Calculated properties

[BEEF-vdW] HfCo2Cu (P4/mmm): net spin moment = 0.18 μB/atom
[r2SCAN] Ni3PdO4 (Fmmm): enthalpy of formation = -0.97 eV atom⁻¹
[LDA] tetragonal Fe2B (I4/mcm), at 8 GPa: density of states N(E) averaged over approximately EF ± 0.2 eV = 1.031 states/eV per atom, spin polarisation of the electronic states near the Fermi level = 17.79 %, largest atomic spin magnetic moment = 0.996 μB [experimental value: Fe2B (tetragonal CuAl2-type, I4/mcm) at ambient pressure: ordered moment = 1.9 μB (for Fe)]
[r2SCAN] In3Ga2B2P7 (R3m): V/N = 20.1 Å³/atom
[r2SCAN] MoO3 (Cc) (remark: without LO-TO splitting): maximum zone-center phonon frequency (no LO-TO splitting) = 1027 cm⁻¹ [experimental value: MoO3 (Pnma): highest zone-centre phonon = 996 cm⁻¹ (298 K, b_u Mo-O1 stretch, infrared spectroscopy)]
[MACE-MPA-0+D3(BJ) (machine-learned potential)] Ce2PdZnO6 (R-3): enthalpy of formation = -2.35 eV atom⁻¹
[WC] Al2CTe (I-42d): enthalpy of formation = -0.17 eV atom⁻¹
[PET-MAD-S 1.6+D3(BJ) (machine-learned potential)] delafossite AgAlO2 (R-3m), +1.6% isotropic strain within the (0001) plane: V/N = 11.2 Å³/atom [experimental value: unstrained AgAlO2 (P63/mmc): volume = 11.09 Å³/atom (diffraction)]
[HSE06] CsKLi4AsP (Pmm2), in the unit cell of CsRbLi4AsP: calculated minimum vertical band gap = 1.213 eV
[PET-OMat-S (machine-learned potential)] PtIn4 (Pm-3m): lowest Γ-point phonon frequency excluding acoustic modes (imaginary reported as negative) = -31.30 cm⁻¹
[optB88-vdW] Ta2Nb2CN3 (Amm2): density of states N(E) averaged over approximately EF ± 0.2 eV = 0.414 states/eV per atom
[PET-OMAD-S (machine-learned potential)] chalcopyrite MgSiAs2 (I-42d): lowest Γ-point phonon frequency excluding acoustic modes (imaginary reported as negative) = 66.24 cm⁻¹